Within HSE06, tetragonal Ag2 Mo1 Pt4 Ti1 in P$\bar{4}$m2, #115 is found to have a volume of 15.8 Å³/atom.

Within MACE-MPA-0 (machine-learned potential), rhombohedral Ga1 Mn3 Se8 V1 in R3m, #160 (-0.5% biaxial strain in the (0001) plane) is found to have a volume of 21.2 Å³/atom.

Experimentally, C30H12O4 (P-1) at ambient pressure has a volume of 9.64 Å³/atom (100 K, diffraction). C30H12O4 in P-1 (at 2 GPa) was studied in HSE06+D3, where its volume equals 8.8 Å³/atom.

Within MACE-MPA-0 (machine-learned potential), orthorhombic C4 Ti3 V1 in Cmmm, #65 is found to have a volume of 9.8 Å³/atom.

As measured, SiO2 (P3221) has a volume of 13.03 Å³/atom (diffraction). Within r2SCAN+D3(BJ), seifertite (SiO2) in Pbcn is found to have a volume of 7.6 Å³/atom.

Within r2SCAN, triclinic Au1 Cu1 In2 Pd6 in P$\bar{1}$, #2 (+1.6% biaxial strain in the (001) plane) is found to have a volume of 16.0 Å³/atom.

orthorhombic C2 Hf2 N1 W1 in Imm2, #44 was studied in r2SCAN, where its volume equals 11.5 Å³/atom.

Within MACE-MPA-0 (machine-learned potential), orthorhombic Ba1 La1 N1 Se1 in Pca2$_1$, #29 is found to have a volume of 30.5 Å³/atom.

Within r2SCAN, orthorhombic O4 Rb3 Sb1 in Imm2, #44 is found to have a volume of 23.9 Å³/atom.

orthorhombic Ag3 Al3 Ti2 in Pmmm, #47 was studied in PBEsol, where its volume equals 16.1 Å³/atom.

Ti4PdPtNi2Si4 in Pm was studied in HSE06, where its volume equals 15.3 Å³/atom.

In experiments on unstrained CuGaS2 (I-42d), the volume is 18.75 Å³/atom (diffraction). chalcopyrite CuGaS$_2$ (-0.75% uniaxial strain along [100]) was studied in PBEsol, where its volume equals 18.3 Å³/atom.

cubic Al1 Mo1 Ni1 Ta1 in F$\bar{4}$3m, #216 (+0.75% uniaxial strain along [001]) was studied in vdW-DF-C09, where its volume equals 14.6 Å³/atom.

Within PBEsol, monoclinic Ba2 Cu2 La2 S3 Se3 in Pm, #6 is found to have a volume of 26.8 Å³/atom.

In the lab, unstrained CuGaO2 (Pna21) shows a volume of 11.90 Å³/atom (293 K, diffraction). Within PET-OMat-S (machine-learned potential), wurtzite-derived β-CuGaO$_2$ (-2.4% uniaxial strain along [001]) is found to have a volume of 12.2 Å³/atom.

Within r2SCAN, PdNiPtSi2 in Pmc21 (+2.4% biaxial strain in the (100) plane) is found to have a volume of 13.5 Å³/atom.

rhombohedral Au1 Ni2 Sc4 Zn1 in R$\bar{3}$m, #166 was studied in PBEsol, where its volume equals 16.9 Å³/atom.

Within PBEsol, hexagonal C2 Ta1 Zr2 in P6$_3$/mmc, #194 is found to have a volume of 14.5 Å³/atom.

Within PBEsol, monoclinic C1 Ge1 Si4 Sn2 in Pm, #6 (at 1.5 GPa) is found to have a volume of 20.4 Å³/atom.

triclinic Ge1 Hf1 Se8 Sn2 in P$\bar{1}$, #2 was studied in rVV10, where its volume equals 26.2 Å³/atom.

As measured, C6H4S4 (P-1) at ambient pressure has a volume of 14.46 Å³/atom (100 K, diffraction). beta-tetrathiafulvalene (C$_6$H$_4$S$_4$) (at 4 GPa) was studied in HSE06+D3(BJ), where its volume equals 11.6 Å³/atom.

Within r2SCAN, orthorhombic Ge1 Ta1 V1 in Imma, #74 (-0.8% uniaxial strain along [100]) is found to have a volume of 14.9 Å³/atom.

Within PBEsol, tetragonal Ru1 V7 in I4/mmm, #139 is found to have a volume of 12.9 Å³/atom.

orthorhombic Mg2 Se2 Sn3 Te3 in Immm, #71 (-1.5% biaxial strain in the (001) plane) was studied in r2SCAN, where its volume equals 27.5 Å³/atom.